First-principles data

| Compound | Symmetry | System | measured | Theory | Remark | Result |
|---|---|---|---|---|---|---|
| Mg₉Ni₄Al₂O₁₆ | P4/mmm, tetragonal | - | - | DFT (PBEsol) | - | net magnetic moment μ 0.0 μB per atom |
| Rb2Mn5O10 | C2/m | - | - | r2SCAN meta-GGA | - | highest magnetic moment on any atom 3.17 μ_B; magnetic polarization J 0.00 T; energy by which FM order is favored over the best competing order -16 meV per magnetic atom |
| Tl₂NiFeCl₆ | P4/mmm, tetragonal | - | - | r2SCAN+U+rVV10 | - | highest magnetic moment on any atom 3.55 μ_B; magnetic polarization J 0.00 T; energy by which FM order is favored over the best competing order -106.3 meV per magnetic atom |
| K₁₃Fe₄O₁₇ | I4̄, tetragonal | - | - | r2SCAN+U | - | volume per atom 19 Å³ per atom |
| BaBiSb | P2₁/m, monoclinic | - | - | r2SCAN meta-GGA | - | ΔHf -0.8 eV atom⁻¹ |
| RbK2HgF5 | C2/c | - | - | r2SCAN+rVV10 | - | ΔHf -2.5 eV atom⁻¹ |
| LiBF₄ | P3₁21, trigonal | - | - | GW (G₀W₀@r2SCAN) | - | theoretical bandgap 14.4 eV |
| TlAu(NO₂)₂ | P1̄, triclinic | - | - | G0W0 with spin-orbit coupling | - | theoretical bandgap 3.0 eV |
| U₃Ir₂Si₄ | P6̄2m, hexagonal | - | - | r2SCAN meta-GGA | - | highest magnetic moment on any atom 2.16 μ_B; magnetic polarization J 0.00 T; magnitude of the spin polarisation of the Fermi-level density of states 0.0 %; energy by which FM order is favored over the best competing order -25 meV per magnetic atom |
| Sc₂OsTl | Fm3̄m, cubic | - | - | r2SCAN meta-GGA | - | ρ 10.52 g/cm^3; ΔE vs. competing phases 93 meV atom⁻¹; cohesive energy 4.87 eV atom⁻¹; DOS at EF 0.52 per eV per atom |
| CoMoCl₅ | C2/m, monoclinic | - | - | DFT (PBE) | - | net magnetic moment μ 0.0 μB per atom |
| Bi2O3 | Pmn21 | - | Bi2O3 (P-421c): volume = 16.88 Å³/atom (diffraction) | r2SCAN+rVV10 | - | volume per atom 19 Å³ per atom |
| Tl8Co3Cl14 | C2/m | - | - | r2SCAN+U+rVV10 | - | net magnetic moment μ 0.0 μB per atom |
| AgAu2I3 | Cmc21 | - | - | HSE06 hybrid DFT | - | theoretical Eg (direct) 2.49 eV |
| CsTlSiO₄ | Cc, monoclinic | - | - | DFT (PBE) | - | net magnetic moment μ 0.0 μB per atom |
| Ca₂VSbO₆ | P2₁, monoclinic | ISPIN = 1 | - | r2SCAN meta-GGA | - | ρ 3.92 g/cm^3; cohesive energy 5.56 eV atom⁻¹ |
| FeCo2Ni | Pm-3m | - | - | r2SCAN meta-GGA | - | highest magnetic moment on any atom 2.98 μ_B; magnetic polarization J 1.91 T; magnitude of the spin polarisation of the Fermi-level density of states 61 %; energy by which FM order is favored over the best competing order 151 meV per magnetic atom |
| RbRuP | P4/nmm, tetragonal | - | - | rev-vdW-DF2 | - | ρ 4.14 g/cm^3; ΔE vs. competing phases -30 meV atom⁻¹; DOS at EF 0.47 per eV per atom |
| TiVCS | P3̄m1, trigonal | - | - | r2SCAN meta-GGA | - | net magnetic moment μ 0.0 μB per atom |
| Li₂ZnGe₃ | P3m1, trigonal | - | - | r2SCAN meta-GGA | - | ρ 4.84 g/cm^3; ΔE vs. competing phases 38 meV atom⁻¹; cohesive energy 2.93 eV atom⁻¹; DOS at EF 0.16 per eV per atom |
| CsNbTe₃ | Pnna, orthorhombic | - | - | r2SCAN+rVV10 | - | ΔHf -0.8 eV atom⁻¹ |
| SnGeS₂ | Cm, monoclinic | - | - | G₀W₀@r2SCAN | - | lowest direct r2SCAN+G0W0 bandgap 1.81 eV; difference between the direct and fundamental band gaps (G0W0 from r2SCAN) 0.10 eV |
| LiMnO₂ | C2/c, monoclinic | - | LiMnO2 (Pmmn): ordered moment = 3.69 μB (for Mn, at 11 K, by neutron diffraction, on a powder) | r2SCAN+U | - | highest magnetic moment on any atom 3.31 μ_B; magnetic polarization J 0.00 T; energy by which FM order is favored over the best competing order -25.1 meV per magnetic atom |
| CsLuCdS₃ | R3m, rhombohedral | - | - | r2SCAN meta-GGA | - | net magnetic moment μ 0.0 μB per atom |
| Os₂TiSi | Fm3̄m, cubic | - | - | DFT (PBE) | - | ρ 13.77 g/cm^3; cohesive energy 7.27 eV atom⁻¹; DOS at EF 0.04 per eV per atom |
| VO(AsO₄) | P4/n, tetragonal | - | VO(AsO4) (P21/c): volume = 11.92 Å³/atom (298 K, diffraction) | r2SCAN+U | - | volume per atom 12 Å³ per atom |
| BaBe(OH)4 | P4bm | - | - | r2SCAN+rVV10 | - | theoretical bandgap 4.8 eV |
| CsCl-type CsBr | Pm3̄m, cubic | - | - | DFT (PBEsol) | - | net magnetic moment μ 0.0 μB per atom |
| Ra₂PtUO₆ | I4/m, tetragonal | - | - | r2SCAN+rVV10 | - | ΔHf -2.7 eV atom⁻¹ |
| Cs₂ThCl₆ | P3̄m1, trigonal | - | formation enthalpy = -508.7 kcal/mol (298 K, solution calorimetry) | r2SCAN0 | - | ΔHf -2.5 eV atom⁻¹ |
| LuMgV₂O₆ | Pc, monoclinic | - | - | r2SCAN+U | - | volume per atom 10 Å³ per atom |
| Cd₂Co₃O₈ | P1̄, triclinic | - | - | r2SCAN+U | the magnetic order is undecided | net magnetic moment μ 0.1 μB per atom |